DFT results

PBEsol gives the (100) surface plane of Hf2CSi (Pmn21) (8.0 Å thick film) a surface formation energy of 2.30 J/m2.
HSEsol gives a (11-20) surface slab of LuScSbBi (roughly 9 Å in thickness, outermost Bi sites occupied by As) an ionisation energy of 4.38 eV.
PBEsol gives Na3Li3Cl4I2 (P2/m) an orientationally averaged effective hole mass (harmonic average) of 0.621 m₀, a G_H of 14.35 GPa and a modulus of elasticity (Hill average) of 36.34 GPa.
SevenNet-l3i5 (machine-learned potential) predicts that TiNbO4 (P-421m) has an elastic modulus C44 of 73.36 GPa and an ω_max(Γ) of the simulation cell of 580.9 cm⁻¹.
PBEsol predicts that the (111) surface plane of diamond-cubic Ge (Fd-3m) (16.4 Å slab, dangling bonds saturated with H) has an EA of 4.08 eV.
PBE predicts that RuNiAgAl2 (I4mm) has a mean density of states in a window of roughly ±0.4 eV centred on E_F of 0.518 states/eV per atom.
r2SCAN predicts that Zn substituting for Ga (site 2 of 3) in Pt4AlGa7 (P-43m) (1 in 28) (remark: doubtful) has a substitution energy of 0.33 eV.
PBEsol gives ThCr2Si2-type SrCo2P2 a net spin moment of 0.12 μ_B/atom.
PBEsol gives the (100) surface plane of Cd2HgSSe2 (Imm2) (6.4 Å thick film) an EA of 4.38 eV.
MACE-MPA-0 (machine-learned potential) predicts that the (110) surface of WMoGeSi3 (P4mm) (4.6 Å film) has a surface formation energy of 1.74 J/m2.
PBEsol predicts that IrCoGeSi (P21) has a mean density of states in a window of roughly ±0.4 eV centred on E_F of 0.443 states/eV per atom.
PBEsol predicts that a neutral V-on-Si antisite (next to 1 Co and 3 Ni) in V2CoNiSi2 (R3m) (24-atom cell, from the pure elements) has a ΔE_f of 2.56 eV.
As measured, Ca3Au (Pnma) has a = 7.795, b = 10, c = 6.78 Å (diffraction, on the paper's own axes). PBEsol predicts that Ca3Au (Pnma) has a lattice parameter along the a axis of 7.761 Å, a lattice parameter b of 9.737 Å, a unit-cell parameter c of 6.663 Å, a volumetric mass density of 4.185 g/cm³, a mean nearest-neighbor separation of 2.981 Å and a shortest nearest-neighbor distance of 2.939 Å.
GFN1-xTB (tight binding) predicts that zinc-blende SiGe has a bulk modulus of 76 GPa.
HSE06@PBE gives the (110) surface plane of BeZnO2 (I-42d) (6.1 Å thick film) an EA of 3.28 eV.
PBEsol predicts that a (100) film of Ag3Sn (about 7 Å thick, with Cu for the outermost Ag) has an E_vac − E_F of 4.52 eV.
PBEsol gives the (11-20) surface plane of InAlAsSb (P3m1) (8.6 Å thick film) an ionisation energy of 5.08 eV.
PBEsol gives oxygen incorporated on the chlorine sublattice (next to 1 Ag and 3 Li) in LiAgCl2 (R3m) (1-in-14 replacement) a total magnetization of the cell of 0.982 Bohr magnetons and a max. atomic spin moment m_s of 0.185 Bohr magnetons.
In the lab, ScAlO3 (perovskite, Pnma) shows a shear modulus of 140 GPa (isotropic aggregate value). SevenNet-l3i5 (machine-learned potential) predicts that ScAlO3 (R3c) has a G_H of 95.96 GPa, a modulus of elasticity (Hill average) of 245.4 GPa, an elastic modulus C11 of 356.6 GPa, an elastic modulus C12 of 164.0 GPa, an elastic modulus C13 of 103.0 GPa and an elastic modulus C33 of 254.6 GPa.
LDA predicts that P substituting for N (site 3 of 6) in AlB5N6 (Cm) (1 in 24) has a lattice parameter along the a axis of 13.92 Å, a lattice parameter b of 2.645 Å, a unit-cell parameter c of 4.363 Å, a ⟨d_NN⟩ (dopant site, 4-fold coordination) of 1.833 Å and a relative change in volume per atom of 3.439 %.
PBE+D3(BJ) predicts that a sheet of HfNI (R-3m) (1 layer) has a mean nearest-neighbor separation of 2.443 Å, a thickness excluding van der Waals radii of 6.930 Å and a lattice parameter along the a axis of 3.676 Å.
PBE+D3(BJ) predicts that ZrSnS4 (P2/m) has a lattice parameter along the a axis of 5.721 Å, a lattice parameter b of 3.642 Å, a unit-cell parameter c of 6.411 Å, a volumetric mass density of 4.206 g/cm³, a mean nearest-neighbor separation of 2.557 Å and a lattice angle β of the conventional cell of 91.96 degrees.
r²SCAN+D3(BJ)-ATM predicts that an atomically thin sheet of Bi2Sb2Se3Te3 (Cm) (number of layers: 1) (remark: doubtful) has an EA of 4.69 eV.
PBE predicts that neutral antisite arsenic on the aluminum sublattice in AlBAs2 (P-4m2) (32 atoms per supercell) has an average outward relaxation of the first-neighbor shell around the defect of 0.126 Å and a displacement d_max of the most displaced host atom of 0.138 Å.